Calculated properties

r2SCAN run on Rb2In2V2O7 in P-31m finished: largest spin moment on one atom = 1.820 μB
SevenNet-0 (machine-learned potential) run on Al2PAs in R3m finished: elastic constant C44 = 31.64 GPa, Poisson's ratio (Hill average) = 0.304, Vickers hardness (empirical estimate) = 5.345 GPa, longitudinal speed of sound in a polycrystal = 6.474 km/s, transverse speed of sound in a polycrystal = 3.433 km/s, elastic Debye temperature = 407.1 K
PBEsol run on Cd2MnSeTe2 in Imm2, -1% biaxial strain in the (001) plane finished: magnetic moment = 0.83 μB per atom
PBE run on orthorhombic CoNiSi₂ in Pmn2₁, #31, (100)-plane biaxial strain: +2%, cell clamped out of plane finished: mean distance to the nearest neighbour = 2.307 Å, shortest distance from Co to its first shell of neighbours = 2.322 Å, longest distance from Co to its first shell of neighbours = 2.794 Å
PBE+D3 run on hexagonal InS in P6₃/mmc, #194 finished: volume = 26.6 Å³ per atom; vs experiment: InS (Pnnm): volume 23.29 Å³/atom (diffraction)
PET-OMat-S (machine-learned potential) run on rhombohedral LiScS₂ in R3m, #160 finished: volume = 23.4 Å³ per atom
PBE run on monoclinic Pt₃PdGeSi₃ in Pm, #6, under uniaxial strain of -3.6% in the [010] direction, other dimensions fixed finished: calculated band gap = 0.00 eV
rigid-ion Morse (force field) run on monoclinic Sr₂ZrGeO₆ in C2/m, #12 (remark: doubtful) finished: volume = 12.7 Å³ per atom
r²SCAN+rVV10 run on rhombohedral ReCu₂Cl₆ in R3̄, #148 (remark: not the ground state; doubtful) finished: electron effective mass = 1.58 electron masses
LDA run on GeSb2S4 in R-3m, +0.5% biaxial strain in the (0001) plane (remark: doubtful: it relaxed to a cell whose proportions differ from the given one's by over 8%) finished: volume = 21.0 Å³ per atom
LAK run on monoclinic Ga₄Al₂As₅Sb in Pm, #6 finished: calculated band gap = 1.01 eV
Tersoff (force field) run on B3 ZnO, ε_biax = -1.5% in the (110) plane (remark: without LO-TO splitting) finished: highest zone-center phonon = 702 cm⁻¹; vs experiment: ZnO (P63mc): highest zone-centre phonon 552 cm⁻¹ (the silent B1 mode, at 10 K, by inelastic neutron scattering, on a single crystal)